Simulation summary

MACE-MPA-0 (machine-learned potential) gives ilmenite-type ZnSnO3 (R-3) a total energy with respect to the P2/c structure of -130.4 meV/atom. rev-vdW-DF2 predicts that orthorhombic Cr2PBr2I (Pmm2, No. 25) (spin polarization neglected) has an electronic DOS in a window of about ±0.2 eV centered on the Fermi energy of 1.317 states/eV per atom and a ΔE vs. ferromagnetic start of 709.2 meV per Cr atom. TPSS gives monoclinic Zr2TiGeO8 (Cm, No. 8) a calculated band gap of 3.29 eV. PBEsol gives Li2NbBiO6 (R3) (+1.5% biaxial strain in the (0001) plane) a CBM effective mass of 0.64 m0. In experiments on unstrained NaNbO3 (Pbcm), the band gap is 3.78 eV (295 K, spectroscopic ellipsometry). LDA predicts that orthorhombic NaNbO3 (sodium metaniobate) (Pna2_1, No. 33) (biaxially strained by +3% in the (001) plane) (remark: doubtful) has a calculated band gap of 2.53 eV. LDA predicts that hexagonal LaH2F (P6/mmm, No. 191) (+1.6% [11-20] uniaxial strain) has a strain energy of 1.434 meV/atom and a σ (uniaxial, tension positive) of 1.711 GPa. PET-OMat-S (machine-learned potential) gives trigonal Cd6S4SeTe (P3m1, No. 156) an incompressibility of 48 GPa. SevenNet-l3i5 (machine-learned potential) gives orthorhombic IrWO5 (Amm2, No. 38) a lowest optical phonon frequency at Γ (imaginary shown as negative) of 64.52 cm^-1. LDA gives zinc-blende SiGe (F-43m) a Voigt–Reuss–Hill shear modulus of 62.49 GPa, an E_VRH of 150.8 GPa, a total energy with respect to the P3m1 structure of 5.17 meV/atom, a ν_H of 0.207 and an empirically estimated Vickers hardness of 9.436 GPa. MACE-MPA-0 (machine-learned potential) gives monoclinic SnGe2N4 (Pm, No. 6) (-2.25% [100] uniaxial strain) an average volume per atom of 13.9 Å3/atom. r2SCAN predicts that monoclinic Ge7Se6Te (C2/m, No. 12) (under 3 GPa pressure) has a unit-cell parameter a of 17.22 Å, a b-axis length of 3.953 Å, a unit-cell edge length c of 9.657 Å, a ρ of 6.045 g/cm^3, a nearest-neighbor distance averaged over all atoms of 2.756 Å and a dilatation ΔV/V of -4.625 %. r2SCAN gives Te (C2/m) a Fermi-surface average of v_F of 5.580 10⁵ m/s. LAK predicts that orthorhombic MnFe2Pt4Pd5 (Pmmm, No. 47) has a net magnetic moment μ of 1.20 μ_B/atom. WC gives cubic Ag3Bi (Pm-3m, No. 221) an average volume per atom of 20.0 Å3/atom. PET-MAD-S 1.6 (machine-learned potential) gives trigonal Mg2Hg2Se3Te (P3m1, No. 156) an incompressibility of 44 GPa. PET-OMAD-S (machine-learned potential) predicts that monoclinic Co3Sn3Si (Cm, No. 8) has an average volume per atom of 16.2 Å3/atom. PBE+D3(BJ) gives monoclinic HfSnS2Se2 (P2/m, No. 10) an average volume per atom of 23.9 Å3/atom. LDA gives monoclinic Hf5Nb3 (Pm, No. 6) an average volume per atom of 19.4 Å3/atom. rev-vdW-DF2 gives hexagonal In2PCl (P-6m2, No. 187) (under 6 GPa pressure) an average volume per atom of 25.5 Å3/atom. SevenNet-0 (machine-learned potential) gives orthorhombic ScBa2Cu3O7 (Pmmm, No. 47) a Voigt–Reuss–Hill shear modulus of 45.52 GPa, an E_VRH of 118.9 GPa, a ν_H of 0.305, an aggregate compressional wave velocity V_P of 5.213 km/s, a transverse acoustic velocity v_T in polycrystalline form of 2.759 km/s and a θ_D from the mean sound velocity of 387.6 K. PBE gives rhombohedral CaPdCl6 (R-3, No. 148) a ρ of 2.937 g/cm^3, a nearest-neighbor distance averaged over all atoms of 2.412 Å, a unit-cell parameter a of 6.348 Å, a unit-cell edge length c of 17.45 Å and an average distance from the Cl site to its first coordination shell of 2.356 Å. PET-OMAD-S (machine-learned potential) predicts that monoclinic GeSi2 (C2/c, No. 15) (biaxially strained by -2.4% in the (001) plane) has a strain energy of 14.46 meV/atom and a mean in-plane normal stress in the tension-positive convention of -4.804 GPa. PBE predicts that MgZn7O8 (R3m) (-1.5% biaxial strain in the (10-10) plane, other dimensions held) has a calculated band gap of 0.81 eV. MACE-MPA-0 (machine-learned potential) gives ZrVCu6 (Pmm2) an incompressibility of 132 GPa. LDA predicts that cubic CsBiO3 (Pm-3m, No. 221) has an average volume per atom of 16.3 Å3/atom. LDA predicts that trigonal YLuAl2O6 (P-3m1, No. 164) has a calculated minimum vertical band gap of 3.754 eV. PBEsol predicts that trigonal HfCrSb2 (P-3m1, No. 164) (remark: not the ground state) has an electronic DOS in a window of about ±0.2 eV centered on the Fermi energy of 0.629 states/eV per atom, a Fermi-surface average of v_F of 3.444 10⁵ m/s, a degree of spin polarisation around E_F of 26.52 % and a maximum local spin moment of 2.731 Bohr magnetons. MACE-MPA-0 (machine-learned potential) gives spinel MgRh2O4 (Fd-3m) an incompressibility of 155 GPa. PET-OMat-S (machine-learned potential) predicts that orthorhombic Pt5PdGe2Si (Amm2, No. 38) has a Voigt–Reuss–Hill shear modulus of 40.78 GPa, an E_VRH of 113.7 GPa, a ν_H of 0.394, an aggregate compressional wave velocity V_P of 3.944 km/s, a transverse acoustic velocity v_T in polycrystalline form of 1.651 km/s and a θ_D from the mean sound velocity of 223.1 K. In the lab, unstrained MgSiO3 (enstatite, Pbca) shows a band gap of 8.8 eV (300 K, normal-incidence specular reflectance). PBEsol gives rhombohedral MgSiO3 (magnesium metasilicate) (R32, No. 155) (+2.4% [1-100] uniaxial strain) a calculated minimum vertical band gap of 4.847 eV. PBE+D3(BJ) predicts that monoclinic W3MoTe8 (Pm, No. 6) has an average volume per atom of 24.6 Å3/atom. SCAN predicts that orthorhombic MgSb2O5 (Cmcm, No. 63) (remark: doubtful: it includes the strain energy of another functional's geometry) has a heat of formation of -1.72 eV/atom.